Calculated properties

At the r2SCAN+D4 level, mercuric fluoride (HgF₂) in P-42₁m, #113 shows an average volume per atom of 14 Å³ per atom. Experimentally, HgF2 (Fm-3m) has a volume of 14.17 Å³/atom (diffraction).
At the r2SCAN+rVV10 level, strontium lead tin selenide (Sr₆Pb₂SnSe₉) in Cm, #8 shows an average volume per atom of 30 Å³ per atom.